DFT results

Within GGA-PBEsol, A15 Ta$_3$Au (Pm-3n) (+1.5% isotropic strain within the (001) plane) is found to have a mean atomic volume of 17.7 Å³/atom. Measurements on unstrained Ta3Au (Pm-3n) find a volume of 17.78 Å³/atom (diffraction).
PbSiGe2 (P-4m2) was studied in PET-OMat-S (machine-learned potential), where its mean atomic volume equals 27.1 Å³/atom.
Hf$_4$MnAs (P4/mcc) was studied in GGA-PBE, where its mean atomic volume equals 19.3 Å³/atom.
LiAgSe (P4/nmm) (-1% isotropic strain within the (001) plane) was studied in MACE-MPA-0 (machine-learned potential), where its mean atomic volume equals 18.3 Å³/atom.
RbN$_3$ (P4/mmm) was studied in DFT-LDA, where its mean atomic volume equals 17.7 Å³/atom.
Within GGA-PBEsol, W$_3$Nb$_3$PtAg (Pmmm) is found to have a mean atomic volume of 16.3 Å³/atom.
antifluorite Mg$_2$Ge (under 1 GPa pressure) was studied in r²SCAN, where its mean atomic volume equals 21.0 Å³/atom.
TiSiC$_2$ (P3m1) was studied in GGA-PBEsol, where its mean atomic volume equals 11.6 Å³/atom.